PBEsol predicts that NaSrIrH6 (P3m1) has a G_VRH of 15.75 GPa, an aggregate Young's modulus Y (VRH) of 40.82 GPa, a C11 of 95.83 GPa, a C12 of 19.52 GPa and a C13 of 10.06 GPa.
r²SCAN gives LiCuIn2Te4 (I-42m) (remark: without LO-TO splitting) an ω_max(Γ) of 336 1/cm.
LDA predicts that hexagonal Pd2Ge (sheared by +3.6% between the [0001] and [11-20] axes) has a density of electronic states g(E) within roughly 0.2 eV on either side of the Fermi level of 0.252 states/eV per atom.
SCAN0 predicts that orthorhombic CsAg2Cl3 (Immm) has a calculated E_gap of 4.02 eV.
r²SCAN gives orthorhombic tridymite (SiO2) (C2221) (under 3 GPa pressure) a volume per atom of 13.2 Å³/atom. When SiO2 (C2221) at ambient pressure is measured, the volume is 15.08 Å³/atom (diffraction).
HSE06 predicts that trigonal In2Al2PAs3 (P3m1) ((10-10)-plane biaxial strain: +2.4%, cell clamped out of plane) (remark: without LO-TO splitting) has an ω_max(Γ) of 403 1/cm.
PET-OMAD-S (machine-learned potential) predicts that hexagonal SrAl2P2 (P63/mmc) has a G_VRH of 45.04 GPa, an aggregate Young's modulus Y (VRH) of 109.7 GPa, a C11 of 128.0 GPa, a C12 of 37.73 GPa, a C13 of 32.92 GPa and a C33 of 120.2 GPa.
PBEsol on HSE06 bands+SOC gives chalcopyrite BeSiN2 (-0.75% (100) biaxial strain) an electron drift mobility at 300 K, perpendicular to the strain plane of 1729 cm²/Vs, a directionally averaged hole mobility at 300 K of 90.69 cm²/Vs, an average hole mobility in the strained plane at 300 K of 97.99 cm²/Vs and a μ_h (300 K, perpendicular to the strained plane) of 76.09 cm²/Vs.
HSE06 gives ZrNb (Fd-3m) an E_f of 0.17 eV atom⁻¹.
PBEsol predicts that triclinic K3ZnF6 (P-1) (+1.5% (001) biaxial strain) has a strain energy per atom of 0.536 meV/atom and a direction-averaged in-plane stress σ_ip (positive for tension) of 0.372 GPa.
r2SCAN+rVV10 predicts that LaSc3O6 (R3) has an E_f of -3.85 eV atom⁻¹.
PBEsol predicts that tetragonal NbVO5 (P4/nmm) (under 3 GPa pressure) has a volume per atom of 12.9 Å³/atom.
r2SCANh gives trigonal MgPb3Sn2Te6 (P3m1) a calculated E_gap of 0.95 eV.
rVV10 gives triclinic HHgCl3 (P-1) a volume per atom of 24.6 Å³/atom.
HSE06 gives orthorhombic Mn2SnS4 (Cmmm) (sheared by +1.5% between the [010] and [100] axes) a mean nearest-neighbor separation of 2.564 angstrom, a distance from tin to the closest atom in its first coordination shell of 2.537 angstrom and a maximum first-shell Sn–neighbour separation r_max of 2.556 angstrom.
LDA predicts that tetragonal Mg3PbSe4 (I-42m) (remark: doubtful: it includes the strain energy of another functional's geometry) has an E_f of -0.95 eV atom⁻¹.